Computed values

Formula & Symmetry & System & Functional & Remark & Result & lab value \\
\hline
C7H8N4S & P21 & - & RS-DDH & - & theoretical E$_{g}$ (direct) 5.149 eV & - \\
AlB2P2Sb & P3m1 & - & MS2 & - & theoretical E$_{g}$ (direct) 1.204 eV & - \\
cubic scandium(III) fluoride & - & -3% axial strain in the [110] direction & DFT (PBEsol) & - & theoretical E$_{g}$ (direct) 6.629 eV & - \\
PdPtSi$_{2}$S$_{6}$ & No. 8 & - & mBJ & - & theoretical E$_{g}$ (direct) 1.730 eV & - \\
SrCu$_{2}$SiS$_{4}$ & No. 112 & under an applied pressure of 1.5 GPa & hybrid DFT (HSE06) & - & theoretical E$_{g}$ (direct) 2.057 eV & SrCu2SiS4 (P31) at ambient pressure: smallest direct gap = 3.4 eV (powder, diffuse reflectance) \\
W$_{2}$Mo$_{2}$S$_{2}$Te$_{5}$Se & No. 8 & -1.5% (001) biaxial strain & HSE06+D3 & - & theoretical E$_{g}$ (direct) 1.526 eV; elastic strain energy 6.076 meV per atom; ⟨σ$_{∥}$⟩ (tension positive) -3.065 GPa & - \\
BeMg$_{4}$Se$_{5}$ & No. 82 & - & DD-r2SCANH & - & theoretical E$_{g}$ (direct) 4.510 eV & - \\
Bi$_{2}$Se$_{2}$Te & No. 160 & - & GW (G0W0@PBE) & - & theoretical E$_{g}$ (direct) 0.703 eV & Bi2Se2Te (alloy, R-3m): band gap = 0.25 eV (ARPES at 10-80 K) \\
SiC$_{7}$ & No. 8 & - & hybrid DFT (HSE06) & - & theoretical E$_{g}$ (direct) 4.139 eV & - \\
Ga$_{2}$Al$_{4}$Sb$_{3}$As$_{3}$ & No. 8 & - & DFT (PBEsol) & doubtful: the gap is so narrow that the bands may be crossed or inverted & theoretical E$_{g}$ (direct) 0.102 eV & - \\
C4F12O5Sb2 & C2/c & - & HSE06+D3(BJ) & - & theoretical E$_{g}$ (direct) 6.357 eV & - \\
NaNbWO$_{6}$ & No. 113 & +1% (001) biaxial strain & DFT (PBEsol) & - & theoretical E$_{g}$ (direct) 2.430 eV & - \\
CsNaLiSb & P21/m & - & hybrid DFT (HSE06) & - & theoretical E$_{g}$ (direct) 1.664 eV; harmonic average of the effective mass of holes over crystal directions 1.535 m0 & - \\
CsScS$_{2}$ & No. 194 & using the CsTmS$_{2}$ cell parameters & DFT (LDA) & - & theoretical E$_{g}$ (direct) 2.211 eV & - \\
Ca2ScO3F & P4/nmm & on the lattice of Sr2ScO3F & WC & - & theoretical E$_{g}$ (direct) 3.335 eV & - \\
MgPb$_{3}$S$_{4}$ & No. 12 & -1% (001) biaxial strain & TPSSh & - & theoretical E$_{g}$ (direct) 1.843 eV & - \\